{"formula": "rutile-type silica", "lab value": "formation enthalpy -874.4 kJ/mol (stishovite, 298 K)", "xc": "r2SCAN+D3(BJ)", "formation energy [eV atom⁻¹]": -2.94}
{"formula": "(001) B20 nickel monosilicide surface", "case": "d_slab = 4.5 Å", "xc": "MACE-MPA-0 (machine-learned potential)", "surface energy per unit area [J m-2]": 1.18}
{"formula": "ordered Zr0.25Hf0.75O2", "sg": "Cmmm, orthorhombic", "xc": "DFT (r2SCAN)", "lattice parameter a [angstrom]": 6.849, "lattice parameter b [angstrom]": 6.856, "c [angstrom]": 6.459, "mass density [g/cm³]": 8.264, "mean nearest-neighbour (NN) spacing [angstrom]": 2.090, "shortest interatomic distance d_min [angstrom]": 2.087}
{"formula": "TaGeC2", "sg": "P63mc", "case": "(10-10) surface, 8.4 Å film", "xc": "PET-OMAD-S (machine-learned potential)", "surface energy per unit area [J m-2]": 1.59}
{"formula": "(100) yttrium nickel borocarbide surface", "sg": "I4/mmm, tetragonal", "case": "d_slab = 5.3 Å", "xc": "DFT (LDA)", "surface energy per unit area [J m-2]": 2.67}
{"formula": "calcium carbide-II", "sg": "C2/c, monoclinic", "lab value": "a = 6.6, b = 4.19, c = 7.31 Å (83 K, on the paper's own axes), density 2.17 g/cm³ (II, X-ray density)", "xc": "DFT (r2SCAN)", "lattice parameter a [angstrom]": 6.606, "lattice parameter b [angstrom]": 4.172, "c [angstrom]": 7.343, "mass density [g/cm³]": 2.196, "mean nearest-neighbour (NN) spacing [angstrom]": 1.692, "conventional-cell β [degrees]": 106.7}
{"formula": "ordered ScIn0.5Al0.5O3", "sg": "R3, rhombohedral", "case": "neutral In monovacancy, cell size N_atoms = 40", "xc": "DFT (r2SCAN)", "average outward relaxation of the first-neighbor shell around the defect [angstrom]": 0.153, "greatest distance moved by any host atom [angstrom]": 0.325}
{"formula": "TiTaAl6", "sg": "Cmmm, orthorhombic", "case": "In-on-Al substitution (site 3 of 3), site fraction 1/24", "xc": "DFT (r2SCAN)", "DOS near EF (about ±0.4 eV) [states/eV per atom]": 0.304}